ramsdellite TiO2 in Pnma, Cr substituting for Ti, 1 in 8 | r2SCAN | substitution energy: 3.88 eV
HfPtTe4 in P-3m1 | MVS (remark: doubtful) | density of states within about 0.4 eV of the Fermi level: 0.160 states/eV per atom
PtAgCu5Al in R3m | r2SCAN+SOC | density of states within about 0.4 eV of the Fermi level: 0.346 states/eV per atom
BaSr3S4 (110) surface in P4/mmm, d_slab = 12.2 Å | HSE06 | calculated smallest direct gap: 3.298 eV
LaFe2AsN in Cmcm | SCAN | calculated band gap: 0.00 eV
zincblende ZnS | PBEsol | volume: 19.2 Å³ per atom; vs measured: volume = 20.51 Å³/atom (diffraction)
SrZn3 (11-20) surface in R-3m, d_slab = 6.5 Å | HSE06 | density of states within about 0.2 eV of the Fermi level: 0.503 states/eV per atom
VNi2Al in Fm-3m | mBEEF | calculated band gap: 0.00 eV; vs measured: band gap = 0 eV (Heusler, a metal, no gap)
Pt3Al in P4/mbm, sodium atom occupying a platinum lattice site (Na_{Pt}) (site 3 of 3), 1 out of 24 | r2SCAN+D3(BJ) (remark: doubtful: a label or description may not fit the structure that was computed) | substitution energy: 0.89 eV
Mg3ZnO4 (100) surface in P4/nmm, d_slab = 6.0 Å | vdW-DF3-opt2 (remark: doubtful: it includes the strain energy of another functional's geometry) | surface energy: 2.16 J/m²
β-MoB in Cmcm, (100) surface, 7.8 Å film | PBEsol | surface energy: 4.10 J/m²
Mg4PdPtCu6 in R-3m | r2SCAN | lattice constant a: 4.857 Å | lattice constant c: 25.86 Å | density: 7.356 g/cm³ | mean distance to the nearest neighbour: 2.593 Å | mean distance from Mg to its 16 nearest neighbours: 2.964 Å